Computed values

(11-20) ordered InP0.4As0.2Sb0.4 surface (space group R3m), 4.4 Å thick layer | HSEsol | calculated direct band gap: 2.215 eV
(010) Al3AsSb2 surface (space group Imm2), 19.1 Å thick layer | GGA-PBEsol | calculated direct band gap: 0.983 eV
zinc blende indium phosphide (space group F-43m) | PBEsol+D3(BJ) | calculated direct band gap: 0.561 eV; vs measured: band gap 1.35 eV (300 K)
MgGeN2 (magnesium germanium nitride) (space group P3m1), (11-20) facet, 9.6 Å thick layer | GGA-PBE | calculated direct band gap: 0.813 eV; vs measured: MgGeN2 (Pna21): band gap 4.28 eV (film, optical transmittance)
AlGa2Sb3 (space group Imm2) | LDA (remark: doubtful: the gap is so narrow that the bands may be crossed or inverted) | calculated direct band gap: 0.078 eV
SeTeW (space group R3m) | PBE0@PBE | calculated direct band gap: 2.595 eV
BiBrO4Sc2 (space group P4/mmm) | HSEsol | calculated direct band gap: 3.494 eV
(010) ordered Hf0.5Zr0.5O2 surface (space group Pmmn), 5.3 Å thick layer | PBE0@PBE | calculated direct band gap: 4.984 eV
β-gallium telluride | PBE+D3(BJ) (remark: doubtful: the gap is so narrow that the bands may be crossed or inverted) | calculated direct band gap: 0.553 eV; vs measured: GaTe (P63/mmc): smallest direct gap 1.45 eV (film, optical transmission)
Ti2Ni2GeSi (space group Pmn21), (100) surface, 3.6 Å film | GGA-PBE | calculated direct band gap: 0.180 eV
(100) AlIn2P2Sb surface (space group Imm2), 6.3 Å thick layer | PBEsol+D3(BJ) | calculated direct band gap: 0.560 eV
Sb2Se3 (space group Pnma), sheet, 3 layers | HSE06@PBE | calculated direct band gap: 1.344 eV; vs measured: bulk Sb2Se3 (orthorhombic, Pnma): smallest direct gap 1.17 eV (298 K)
MoS6W2 (space group Cm) | HSE06@PBE | calculated direct band gap: 2.163 eV
S4Se2Sn3 (space group Cm), 2D sheet, 2-layer slab | HSE06@PBE | calculated direct band gap: 1.592 eV
(110) B3 magnesium selenide surface, 6.3 Å thick layer | HSE06@PBE | calculated direct band gap: 3.647 eV; vs measured: bulk MgSe (zinc blende, F-43m): band gap 4.05 eV (300 K)
ordered PtS0.25Se1.75 (space group Pm), 2D sheet, 2-layer slab | GGA-PBEsol | calculated direct band gap: 0.387 eV
(11-20) Al2GaP3 surface (space group P3m1), 5.8 Å thick layer | HSE06@PBE | calculated direct band gap: 1.284 eV
(0001) BiRb3 surface (space group P6_3/mmc), 17.4 Å thick layer | r²SCAN | calculated direct band gap: 0.409 eV
(11-20) ordered Na0.5Li0.5AlS2 surface (space group P3m1), 9.6 Å thick layer | HSE06@PBE | calculated direct band gap: 3.400 eV
Pt2S2Se4Sn (space group C2) | GGA-PBEsol | calculated direct band gap: 0.717 eV
PbSnTe2, (110) thin film, around 10 Å thick, {100} surface in the parent cubic setting | r2SCAN+rVV10 | calculated direct band gap: 0.292 eV
InTe (indium monotelluride) (space group R3m), 2D sheet, 2-layer slab | HSE06@PBE | calculated direct band gap: 1.551 eV; vs measured: InTe (P63/mmc): band gap 2.1 eV (film, 1 layer, scanning tunnelling spectroscopy)
GeBiSbTe4 (space group R3m), sheet, 2 layers | r²SCAN (remark: doubtful: the gap is so narrow that the bands may be crossed or inverted) | calculated direct band gap: 0.081 eV; vs measured: bulk GeBiSbTe4 (trigonal, R-3m): band gap 0.2 eV
alpha-cristobalite germanium dioxide | WC | calculated direct band gap: 3.534 eV; vs measured: GeO2 (rutile, P42/mnm): band gap 4.68 eV (10 K, optical absorption)